MgAl2O4 spinel: theory against experiment

Young's modulus
- calculated, DFT-PBE: 247 GPa
- calculated, SG4: 251.4 GPa
- calculated, revTPSS: 252 GPa
- calculated, DFT-PBEsol: 251.2 GPa
- calculated, hybrid DFT (HSE06): 272 GPa
- calculated, AM05: 252 GPa
- calculated, SevenNet-l3i5 (machine-learned potential): 241.9 GPa
- calculated, HSEsol: 275 GPa
- calculated, rev-vdW-DF2: 254 GPa
- calculated, DFT (LDA): 265 GPa
- calculated, PBE0: 272 GPa
- calculated, PBE+D3: 252 GPa
- calculated, DFT (r2SCAN): 272 GPa
- calculated, RPBE: 239 GPa
- measured: 238 GPa (spinel, ceramic, 5% porosity)

Highest zone-center phonon (calculated without LO-TO splitting)
- calculated, DFT (LDA): 761 cm⁻¹
- calculated, PET-MAD, harmonic, on a structure that the potential relaxed and DFT didn't: 767 cm⁻¹
- calculated, DFT-PBE: 732 cm⁻¹
- calculated, rev-vdW-DF2: 744 cm⁻¹
- calculated, MS2: 766 cm⁻¹
- calculated, r2SCAN0: 795 cm⁻¹
- calculated, DFT-PBEsol: 745.8 cm⁻¹
- calculated, vdW-DF3-opt2: 745 cm⁻¹
- calculated, RPBE: 720 cm⁻¹
- calculated, PBE0: 774 cm⁻¹
- calculated, AM05: 741 cm⁻¹
- calculated, hybrid DFT (HSE06): 774 cm⁻¹
- calculated, revTPSS: 746 cm⁻¹
- calculated, DFT (r2SCAN): 769.6 cm⁻¹
- measured: 768 cm⁻¹ (cubic spinel, single crystal, confocal Raman)
- measured: 782 cm⁻¹ (cubic spinel, single crystal, Raman spectroscopy)